First-principles data

Compound; Space group; Case; Theory; Remark; Result; measured
trigonal IrSF; P3m1; -; DFT (LDA); doubtful: it relaxed to a cell whose proportions differ from the given one's by over 8%; "Voigt–Reuss–Hill shear modulus 46.14 GPa; E_Hill 117.5 GPa; elastic constant C11 250.4 GPa; elastic constant C12 86.46 GPa; elastic constant C13 53.45 GPa; elastic constant C33 68.22 GPa"; -
triclinic C7H5NO5; P-1; (100) plane strained biaxially by -1.6%; HSE06+D3; -; atomic volume 9.8 Å^3/atom; unstrained C7H5NO5 (P-1): volume 9.91 Å³/atom (120 K, diffraction)
A15 V3Sn; Pm-3n; -1% biaxial strain in the (111) plane; hybrid DFT (HSE06); -; computed electronic band gap 0.00 eV; unstrained V3Sn (A15, Pm-3n): band gap 0 eV (a metal, no gap)
orthorhombic PdNiCuSn; Pmmm; [001]–[010] shear strain: +1.2%; hybrid DFT (HSE06); -; computed electronic band gap 0.00 eV; -
Sr2NiPd; P63/mmc; -; DFT-PBEsol; -; magnetic moment per atom 0.05 μB per atom; -
tetragonal UNiGa5; P4/mmm; -; hybrid DFT (HSE06); "not the ground state; doubtful"; magnetic moment per atom 0.29 μB per atom; -
Sb2Sc2Se3Te3; R3m; -1% biaxial strain in the (0001) plane; HSE06+D3; -; "lattice constant a 3.999 Å; lattice constant c 59.03 Å; density 5.808 g/cm³; mean nearest-neighbour distance 2.816 Å; d_min(Se–first shell) 2.662 Å; maximum distance from Se to its first-shell neighbors 3.081 Å"; -
LaAl2Si2; P-3m1; -; DFT-PBEsol; -; "DOS within ~0.2 eV of EF 0.393 states/eV per atom; Voigt–Reuss–Hill shear modulus 40.20 GPa; E_Hill 103.0 GPa; elastic constant C11 126.6 GPa; elastic constant C12 43.79 GPa; elastic constant C13 58.28 GPa"; -
tetragonal SnPtNi6; P4/mmm; -; MACE-MPA-0 (machine-learned potential); without LO-TO splitting; ω_max(Γ) 238 1/cm; -
hexagonal Mo2CrN; P6_3/mmc; -; WC; doubtful: the result may owe much to the strain of another method's geometry; largest on-site spin moment 2.089 μB; -
TiAg; P4/mmm; -; EAM (force field); -; "Voigt–Reuss–Hill shear modulus 29.46 GPa; E_Hill 81.34 GPa; elastic constant C11 189.2 GPa; elastic constant C12 66.04 GPa; elastic constant C13 96.31 GPa; elastic constant C33 131.2 GPa"; -
Na5InF8; I-4; -; DFT-PBEsol; doubtful: differences from other cells or methods may come from unequal k-meshes, smearings or other settings; median of the optical transition energies 13.16 eV; -
trigonal Sr2CN2F2; P-3m1; -; DFT-PBEsol; without LO-TO splitting; ω_max(Γ) 2120 1/cm; -
tetragonal TaVSi; P4/nmm; -; DFT (LDA); without LO-TO splitting; ω_max(Γ) 438 1/cm; -
CsAuBr2I; I4/mmm; -; DFT (r2SCAN); -; "elastic constant C33 31.47 GPa; elastic constant C44 1.11 GPa; VRH Poisson's ratio 0.349"; -
triclinic C8H10ClN3O; P-1; at 0.5 GPa; DD-RSH-CAM; -; computed electronic band gap 5.22 eV; -
BeO; P42/mnm; +3% biaxial strain in the (100) plane, other dimensions held; DFT (r2SCAN); -; conduction-band effective mass 0.54 m0; -
vacancy-ordered double perovskite Cs2TeBr6; Fm-3m; uniaxial [001] strain of +1.5%; DFT-PBEsol; -; atomic volume 35.9 Å^3/atom; unstrained Cs2TeBr6 (Fm-3m): volume 35.71 Å³/atom (diffraction)
monoclinic C7H8Se; P2_1; at 2 GPa; SCAN+rVV10; -; atomic volume 9.1 Å^3/atom; -
orthorhombic HfMo5; Cmmm; -; SevenNet-l3i5 (machine-learned potential); -; B0 231 GPa; -
CdHg2SSe2; Imm2; -; Stillinger-Weber (force field); without LO-TO splitting; ω_max(Γ) 351 1/cm; -
orthorhombic MgAsP; Pna2_1; -; mBEEF; -; conduction-band effective mass 0.52 m0; -
TiMnRhGe; F-43m; -; revPBE0; -; computed lowest direct band-gap energy E_dir 2.231 eV; -
monoclinic Ca8Ni3Pt; Pm; uniaxial [001] strain of -1.6%; hybrid DFT (HSE06); -; DOS within ~0.4 eV of EF 0.472 states/eV per atom; -